barringerite (Fe2P) by DFT-PBE → largest spin moment on one atom 2.084 μB; vs expt.: ordered moment 2.2 μB (for Fe, the largest, at the site with five P neighbours, by neutron diffraction)
Tl2MnGeTe4 (I-42m, no. 121) by DFT-PBEsol → largest spin moment on one atom 3.947 μB
InAlS3 (R32, no. 155), Zn atom occupying an In lattice site, on 1 of 6 sublattice sites by PBE+D3(BJ) → largest spin moment on one atom 0.125 μB
Rb2PtS2 (Immm, no. 71), neutral Pt vacancy, 35-site supercell by DFT-PBE → largest spin moment on one atom 0.191 μB